Simulation summary

| crystal | symmetry | system | method | mean atomic volume [Å^3/atom] | experiment |
|---|---|---|---|---|---|
| B1 Si2 Ti6 | P-62m | (0001) biaxial strain, ε = +3% | PET-OMAD-S (machine-learned potential) | 15 | unstrained B1 Si2 Ti6 (P-62m): volume = 14.86 Å³/atom (diffraction) |
| LaPb2TaO6 | C2/m | - | MACE-MPA-0 (machine-learned potential) | 16 | - |